Crystal & Symmetry & Case & experiment & Theory & Remark & Result \\
\hline
ZrTiCo$_{2}$As$_{2}$ & P$\bar{4}$m2 & - & - & PET-OMat-S+D3(BJ) (machine-learned potential) & - & shear modulus (Hill average) 93.02 GPa; Young's modulus (Hill average) 233.9 GPa; elastic constant C11 286.9 GPa; elastic constant C12 100.4 GPa; elastic constant C13 94.89 GPa; elastic constant C33 291.1 GPa \\
tantala & Pmm2 & shear strain of +1.5% between the [001] and [100] directions & - & optB88-vdW & - & hole mass (harmonic mean over directions) 1.813 m_e; energy relative to the unstrained cell 0.601 meV/atom; shear stress 1.027 GPa \\
Sc4In3N7 & C2/m & - & - & r2SCAN & without LO-TO splitting & highest zone-center phonon 590 cm-1 \\
HoOs$_{2}$Sn$_{2}$ & I4/mmm & pressure: 1 GPa & - & PBEsol & - & largest spin moment on one atom 3.547 μB \\
niobium(V) oxide & P2$_{1}$/m & under uniaxial strain of -1.2% in the [100] direction & Nb2O5 (α): electron mass 4 m_e (oxygen-deficient, n-type, Seebeck effect) & optB88-vdW & doubtful & electron effective mass 1.03 m_e \\
Bi2FeNiO6 & R3 & +2.25% uniaxial strain along [0001] & - & PBEsol & - & lattice constant a 5.428 Å; lattice constant c 13.46 Å; density 9.114 g/cm³; mean distance to the nearest neighbour 2.005 Å; shortest distance from Ni to its first shell of neighbours 1.980 Å; longest distance from Ni to its first shell of neighbours 2.066 Å \\
vacancy-ordered double perovskite potassium hexachlorotitanate & Fm$\bar{3}$m & under uniaxial strain of +0.8% in the [110] direction & - & PBEsol & doubtful & electron effective mass 2.09 m_e \\
Ti2NbVN4 & C2/m & +3.6% biaxial strain in the (001) plane & - & PBE & - & density of states within about 0.2 eV of the Fermi level 0.488 states/eV per atom \\
ordered Hf$_{0.75}$Ti$_{0.25}$O$_{2}$ & Immm & - & - & PBE & - & theoretical smallest direct gap 2.554 eV \\
AuGaPAs & Pm & - & - & PBE & - & mean distance from the Au site to its 4 nearest neighbours 2.492 Å \\
fluorite-type silicon dioxide & - & - & - & LDA & doubtful: it includes the strain energy of another functional's geometry & energy relative to the P212121 structure 1090 meV/atom \\
RuPt$_{2}$Ni$_{3}$Si$_{6}$ & P4mm & - & - & optB88-vdW & - & density of states within about 0.4 eV of the Fermi level 0.295 states/eV per atom; spin polarisation near the Fermi level 8.02 %; largest spin moment on one atom 0.468 μB \\
Ba$_{4}$CdO$_{5}$ & I4/mmm & fixed Ba$_{4}$SrO$_{5}$ cell & - & PBE & - & theoretical smallest direct gap 1.773 eV \\
AgMgGa$_{2}$Ge$_{2}$ & P3m1 & - & - & PET-OMat-S (machine-learned potential) & - & lowest optical phonon at the zone centre (negative if imaginary) 57.40 cm⁻¹ \\
In₆TeSSe₄ & - & 2D sheet, uniaxial ΔL/L0 = +3.2% along the in-plane direction orthogonal to a shortest lattice vector & - & r2SCAN & - & lattice constant a 4.033 Å; lattice constant b 21.71 Å; mean distance to the nearest neighbour 2.650 Å; height between the outermost atoms 5.549 Å; shortest distance from S to its first shell of neighbours 2.554 Å; longest distance from S to its first shell of neighbours 2.559 Å \\
Mo & Im-3m & - & C44 109 GPa (body-centered cubic, quoted earlier experiment), Poisson's ratio 0.3 (bcc, polycrystal, from sound speeds), longitudinal speed of sound 6.451 km/s (298 K, quasi-isotropic), transverse speed of sound 3.35 km/s (polycrystal, 295 K), Debye temperature 450 K (low-temperature value) & SCAN & - & elastic constant C44 109.4 GPa; Poisson's ratio (Hill average) 0.294; longitudinal speed of sound in a polycrystal 6.602 km/s; transverse speed of sound in a polycrystal 3.568 km/s; elastic Debye temperature 474.5 K \\
titanium tetrabromide & C2/c & +1.2% (001) biaxial strain & - & PBE+D3(BJ) & - & energy relative to the unstrained cell 0.318 meV/atom; mean in-plane stress, positive in tension 0.248 GPa \\
Pb$_{2}$HfTiO$_{6}$ & P4mm & - & - & PBEsol+U & doubtful: it includes the strain energy of another functional's geometry & energy relative to the P4/mmm structure -28.07 meV/atom \\
NbMo & Cmmm & - & - & r2SCAN & - & volume 17 Å³/atom \\
ScGaInAlO$_{6}$ & Cm & under uniaxial strain of +1.6% in the [010] direction & - & PBE & - & theoretical band gap 2.9 eV \\
YFeNi$_{4}$Se$_{8}$ & F$\bar{4}$3m & pressure: 6 GPa & - & PBE & - & lattice constant a 10.24 Å; density 6.246 g/cm³; mean distance to the nearest neighbour 2.407 Å; shortest distance from Fe to its first shell of neighbours 2.388 Å; longest distance from Fe to its first shell of neighbours 2.388 Å; change in volume -7.441 % \\
LiAu$_{2}$H$_{6}$ & P321 & - & - & PBEsol & - & formation energy 0.0 eV/atom \\
LaIrGe & I4$_{1}$md & - & - & PBE & - & volume 23 Å³/atom \\
TaWMo$_{2}$P$_{4}$ & Cm & -2% (100) biaxial strain & - & SevenNet-0 (machine-learned potential) & - & volume 15 Å³/atom \\
ZrPN₃ & Amm2, No. 38 & - & - & PBEsol & - & shear modulus (Hill average) 57.78 GPa; Young's modulus (Hill average) 155.7 GPa; Poisson's ratio (Hill average) 0.347; longitudinal speed of sound in a polycrystal 8.104 km/s; transverse speed of sound in a polycrystal 3.920 km/s \\
Mg3ZnO4 & Pm-3m & - & - & CHGNet 0.3.0 (machine-learned potential) & - & volume 10 Å³/atom \\
CeNi$_{2}$Ge$_{2}$ & I4/mmm & - & - & AM05 & - & volume 16 Å³/atom \\
ordered SnSe₀.₂₅S₀.₂₅Te₀.₅ & P4/mmm, No. 123 & - & - & r2SCAN & - & formation energy -0.3 eV/atom \\
InGaAlSb$_{3}$ & Cm & space group Cm (form 2) before optimization & - & LDA & - & energy relative to the Cm (form 1) structure -5.52 meV/atom \\
GeSc$_{4}$Te$_{7}$ & P$\bar{3}$m1 & - & - & LDA & doubtful: it includes the strain energy of another functional's geometry & formation energy -1.0 eV/atom \\
CsO$_{3}$Cl & Pmn2$_{1}$ & +4.5% (100) biaxial strain, out-of-plane dimension fixed & - & LDA & - & theoretical band gap 4.7 eV \\
Au3Cu3Sn2 & P-6m2 & -1% biaxial strain in the (0001) plane & - & r2SCAN & - & density of states within about 0.2 eV of the Fermi level 0.251 states/eV per atom; mean in-plane stress, positive in tension -0.814 GPa \\